First-principles data

In experiments on CdTe (F-43m), the band gap is 1.44 eV.
Q: What does HSE06 give for zinc-blende CdTe?
A: The computed band gap E_g is 1.29 eV.

Q: What does rigid-ion Morse (force field) give for rhombohedral MgZn6O7 (R3m) ((0001) in-plane biaxial strain of +3%, no out-of-plane cell relaxation)?
A: The elastic strain energy is 20.57 meV atom⁻¹ and the average in-plane normal stress (+ tensile, − compressive) is 8.717 GPa.

Task: estimate the r²SCAN result for NiSe (P42/mmc) (+3% uniaxial strain along [001], other dimensions held) (remark: doubtful: the average over energy may be far from the value at the Fermi level itself, and can even change the other way).
Answer: D(E) averaged from about 0.2 eV below to about 0.2 eV above E_F 0.622 states/eV per atom

Task: estimate the PBEsol result for a two-dimensional crystal of ordered MoS0.5Se1.5 (uniaxial ε = +3.2% along the shortest lattice translation).
Answer: computed band gap E_g 1.48 eV

Task: estimate the PBEsol result for a two-dimensional crystal of BiSbS3 (in-plane uniaxial ε = -1.5%, ⊥ shortest lattice translation).
Answer: computed lowest direct band-gap energy E_dir 1.177 eV

Q: What does r2SCAN+D3(BJ) give for rhombohedral AuAlNI (R3m)?
A: The D(E) averaged from about 0.2 eV below to about 0.2 eV above E_F is 0.284 states/eV per atom and the mean Fermi velocity ⟨v_F⟩ is 7.294 10⁵ m/s.

Task: estimate the WC result for monoclinic Ti3W3C5 (Cm).
Answer: D(E) averaged from about 0.4 eV below to about 0.4 eV above E_F 0.357 states/eV per atom

Task: estimate the r²SCAN result for Ag2MnSnO4 (Pc).
Answer: net magnetic moment μ 0.00 μB/atom

Q: What does PBEsol give for a two-dimensional crystal of In2Ga4Se3S3 (uniaxial ε = +3% along the shortest lattice translation) (remark: doubtful)?
A: The ionization energy is 5.96 eV.

Task: estimate the HSE06 result for monoclinic ScTaCl8 (P2) (+1% (001) biaxial strain) (remark: doubtful: it includes the strain energy of another functional's geometry).
Answer: elastic strain energy -2.423 meV atom⁻¹

Experiment gives unstrained BiCu3S3 (P212121) a volume of 19.26 Å³/atom (diffraction).
Q: What does PET-OMAD-S+D3(BJ) (machine-learned potential) give for BiCu3S3 (R-3) (-0.8% biaxial strain in the (0001) plane)?
A: The mean atomic volume is 17.0 Å³ per atom.

Q: What does PBEsol give for hexagonal ZrNiAl (P-62m) (+1% (11-20) biaxial strain)?
A: The D(E) averaged from about 0.2 eV below to about 0.2 eV above E_F is 0.552 states/eV per atom.

Q: What does LDA give for trigonal InGa3Sb2N6 (P3m1) (lattice parameters set to InGa3Al2N6 values)?
A: The D(E) averaged from about 0.4 eV below to about 0.4 eV above E_F is 0.123 states/eV per atom.

Task: estimate the MACE-MPA-0 (machine-learned potential) result for hexagonal MnFeSi (P6_3/mmc).
Answer: mean atomic volume 11.3 Å³ per atom

Q: What does PBEsol give for spinel MgRh2O4 (Fd-3m)?
A: The average electron effective mass is 0.57 mₑ.

Q: What does PBE give for LaNiIn2 (Cmcm)?
A: The net magnetic moment μ is 0.00 μB/atom.